{"formula": "Ge2BiSbTe5", "sg": "Cm, No. 8", "case": "+1.6% biaxial strain in the (001) plane, other dimensions held", "xc": "PBEsol", "E_strain [meV per atom]": 4.805, "average in-plane stress (σxx + σyy)/2 (tensile > 0) [GPa]": 1.588}
{"formula": "PtNiGeSi", "sg": "Pm, No. 6", "case": "+2% biaxial strain in the (100) plane", "xc": "PET-OMat-S (machine-learned potential)", "cell volume per atom [A^3/atom]": 14.8}
{"formula": "Tl4Au6S5", "sg": "P31m, No. 157", "xc": "PBE", "remark": "doubtful: it includes the strain energy of another functional's geometry", "enthalpy of formation [eV atom⁻¹]": -0.21}
{"formula": "IrO2", "sg": "P42/mnm", "case": "at 4 GPa", "measured": "IrO2 (rutile, P42/mnm) at ambient pressure: a = 4.49, c = 3.14 Å; IrO2 (tetragonal, P42/mnm) at ambient pressure: density = 11.7 g/cm³ (298 K)", "xc": "PBEsol", "a-axis length [Å]": 4.460, "lattice constant c [Å]": 3.158, "ρ [g/cm3]": 11.86, "mean NN distance [Å]": 1.949, "shortest Ir–neighbor distance in the first coordination shell [Å]": 1.949, "maximum first-shell bond length around iridium [Å]": 1.986}
{"formula": "Ta2Mo3Co3", "sg": "Amm2", "case": "at 7.5 GPa", "xc": "PET-OMat-S (machine-learned potential)", "cell volume per atom [A^3/atom]": 14.1}
{"formula": "HfNi4As2", "sg": "P4_2/mnm, No. 136", "xc": "PBE", "a-axis length [Å]": 7.045, "lattice constant c [Å]": 3.751}
{"formula": "copper(II) oxide (CuO)", "sg": "P4_2/mmc, No. 131", "measured": "CuO (monoclinic, C2/c): formation enthalpy = -155.2 kJ/mol (298 K)", "xc": "PBE+D4", "enthalpy of formation [eV atom⁻¹]": -0.58}
{"formula": "GdCo2", "sg": "F-43m, No. 216", "xc": "PET-OMat-S (machine-learned potential)", "cell volume per atom [A^3/atom]": 15.3}
{"formula": "Rb2PdI6", "sg": "Fm-3m", "case": "+3% uniaxial strain along [111]", "xc": "HSE06+D3(BJ)", "theoretical lowest direct bandgap [eV]": 0.447}
{"formula": "Co2NiAg", "sg": "R3m, No. 160", "xc": "EAM (force field)", "VRH shear modulus G [GPa]": 46.20, "modulus of elasticity (Hill average) [GPa]": 124.9, "elastic modulus C11 [GPa]": 216.6, "elastic modulus C12 [GPa]": 108.0, "elastic modulus C13 [GPa]": 92.98, "elastic modulus C33 [GPa]": 247.4}
{"formula": "SnZnS2", "sg": "P-6m2, No. 187", "xc": "rev-vdW-DF2", "cell volume per atom [A^3/atom]": 27.9}
{"formula": "ordered NiAsS1.5Se1.5", "sg": "R3, No. 146", "case": "on the lattice of Ni2P2S3Se3", "xc": "LDA", "average DOS within approximately ±0.2 eV of the Fermi level [states/eV per atom]": 0.700}
{"formula": "rubidium iodide (RbI)", "sg": "Fm-3m, No. 225", "case": "on the lattice of RbBr", "measured": "unstrained RbI (rocksalt, Fm-3m): band gap = 6.1 eV", "xc": "PBEsol+D3", "theoretical lowest direct bandgap [eV]": 4.433}
{"formula": "NaLaSn2O6", "sg": "P4/mmm, No. 123", "xc": "optB88-vdW", "electron band mass [m₀]": 0.20}
{"formula": "ordered Ge0.375Si0.625", "sg": "P3m1, No. 156", "case": "-1.5% biaxial strain in the (0001) plane, other dimensions held", "xc": "GFN1-xTB (tight binding)", "remark": "without LO-TO splitting", "highest phonon wavenumber at q = 0 (without LO–TO splitting) [cm^-1]": 466}
{"formula": "Bi2Te3", "case": "sheet", "xc": "PBEsol", "mean NN distance [Å]": 3.080, "thickness t measured between outermost atomic centres [Å]": 7.500, "a-axis length [Å]": 4.349, "mean distance between the bismuth site and the 6 closest atoms [Å]": 3.136}
{"formula": "YRu2P2", "sg": "I4/mmm", "case": "+2% uniaxial strain along [001], other dimensions held", "xc": "PBEsol", "average DOS within approximately ±0.2 eV of the Fermi level [states/eV per atom]": 0.374, "E_strain [meV per atom]": 4.474, "σ (uniaxial, tension positive) [GPa]": 4.746}
{"formula": "AgSO3", "sg": "P21/m", "xc": "MACE-MPA-0+D3(BJ) (machine-learned potential)", "bulk modulus B0 [GPa]": 48}
{"formula": "EuPdAgAs2", "sg": "P4/nmm", "xc": "PBE", "cell volume per atom [A^3/atom]": 20.9}
{"formula": "Al4As3Sb", "sg": "Cm", "case": "+1% biaxial strain in the (010) plane, other dimensions held", "xc": "PBE", "reciprocal of the direction-averaged inverse hole effective mass [m₀]": 0.200, "E_strain [meV per atom]": 2.247, "average in-plane stress (σxx + σyy)/2 (tensile > 0) [GPa]": 1.448}
{"formula": "PbTiO4", "sg": "Cmmm", "case": "on the lattice of PbGeO4", "xc": "LDA", "mean NN distance [Å]": 1.950, "mean distance between the titanium site and the 6 closest atoms [Å]": 1.943}
{"formula": "ordered In0.5Ga0.5P0.5Sb0.5", "sg": "P3m1, No. 156", "case": "-1.6% biaxial strain in the (0001) plane", "xc": "PBE", "cell volume per atom [A^3/atom]": 27.7}
{"formula": "titanium aluminide (TiAl)", "sg": "P4/nmm, No. 129", "case": "-1% uniaxial strain along [100]", "xc": "PBEsol", "remark": "without LO-TO splitting", "highest phonon wavenumber at q = 0 (without LO–TO splitting) [cm^-1]": 280}
{"formula": "Sc3In2Al3N8", "sg": "Cm", "case": "+0.75% biaxial strain in the (010) plane", "xc": "PBE", "maximum first-shell bond length around indium [Å]": 2.379, "strain component in the direction normal to (010) [%]": -0.653}